DFT results

Within BLYP, P2Se5 (#14) (remark: it relaxed far from the starting structure) is found to have a formation energy from the elements of -0.04 eV atom⁻¹. mixed-valence perovskite AuCsBr3 was studied in vdW-DF2, where its V/N equals 38.1 Å3/atom. Within BEEF-vdW, rock salt LaSe is found to have a formation energy from the elements of -1.98 eV atom⁻¹. In experiments on it, the formation enthalpy is -398.5 kJ/mol (298.15 K, derived from measured atomisation enthalpy, Knudsen effusion mass spectrometry). Within r2SCANh, Fe2Ge3 (#116) is found to have a Fe spin magnetic moment ms of 2.47 μB. Within vdW-DF2, C14 Mn2Sc is found to have a V/N of 14.7 Å3/atom. HfPbO3 (#55) was studied in vdW-DF2, where its V/N equals 15.1 Å3/atom. In the lab, HfPbO3 (Pbam) shows a volume of 13.97 Å³/atom (diffraction). V6O13 (#12) was studied in LAK, where its formation energy from the elements equals -2.64 eV atom⁻¹. As measured, it has a formation enthalpy of -4456 kJ/mol (298 K). LuLa3Se6 (#58) (geometry: r2SCAN-rVV10) was studied in HSE, where its calculated band gap equals 1.00 eV. Experiment gives it a band gap of 1.26 eV (powder, diffuse reflectance). Within vdW-DF-cx, vacancy-ordered double perovskite SnRb2Br6 (#225) is found to have a calculated Eg^dir of 1.09 eV. Within RPA, antifluorite Na2S (Fm-3m) (on the r2SCAN structure) is found to have an E_coh of 2.91 eV atom⁻¹. As measured, it has a cohesive energy of 2.94 eV per atom (heats of formation). CdEuGeSe4 (#40) was studied in BLYP, where its formation energy from the elements equals -0.88 eV atom⁻¹. CdSiO3 (#14) was studied in LAK, where its calculated band gap equals 3.33 eV. Measurements on CdSiO3 (P21/c) find a band gap of 5.1 eV (powder, 10 K, synchrotron UV-VUV luminescence excitation edge). Within GGA-PBEsol, inverse spinel Fe2CoO4 (#74) is found to have a V/N of 9.9 Å3/atom. GaTb4SbS9 (#41) was studied in BLYP, where its formation energy from the elements equals -1.57 eV atom⁻¹. zinc blende InSb (#216) was studied in LDA, where its vL equals 3.61 km s⁻¹, its shear sound velocity equals 1.95 km s⁻¹ and its TD equals 199 K. Experimentally, it has a longitudinal speed of sound of 3.66 km/s (298 K), a transverse speed of sound of 1.91 km/s (293 K) and a Debye temperature of 207 K. Within HSE06+D3, orthoferrite FeYbO3 (#62) is found to have an electronic part of the relative permittivity (εel) of 5.05. Within GGA-PBE, NaBrO3 (#198) is found to have a bulk modulus B of 24 GPa. Measurements on NaBrO3 (P213) find a bulk modulus of 30.8 GPa (298 K, adiabatic). ZrLa2S5 (#62) (r2SCAN-optimized structure) was studied in r2SCAN with spin-orbit coupling, where its calculated band gap equals 1.41 eV. AsI3 (#148) was studied in RPBE (remark: it relaxed far from the starting structure), where its formation energy from the elements equals -0.23 eV atom⁻¹. When it is measured, the formation enthalpy is -58 kJ/mol (298 K). Within rVV10, Cu2Cs3I5 (#62) is found to have a formation energy from the elements of -1.02 eV atom⁻¹. Within evGW0, In2HgTe4 (#121) (geometry: r2SCAN-rVV10) is found to have a calculated band gap of 1.41 eV. Experiment gives In2HgTe4 (I-42m) a band gap of 0.9 eV (defect stannite, single crystal, 300 K, direct, E perpendicular to c, electroreflectance). Within HSEsol, olivine-type Cd2GeO4 (#62) is found to have a calculated band gap of 2.80 eV. As measured, it has a band gap of 3.15 eV (indirect). pyrite-type OsS2 (Pa-3) was studied in r2SCANh, where its calculated Eg^dir equals 1.22 eV. Within vdW-DF-cx, LuNiC2 (Amm2) is found to have a V/N of 11.3 Å3/atom.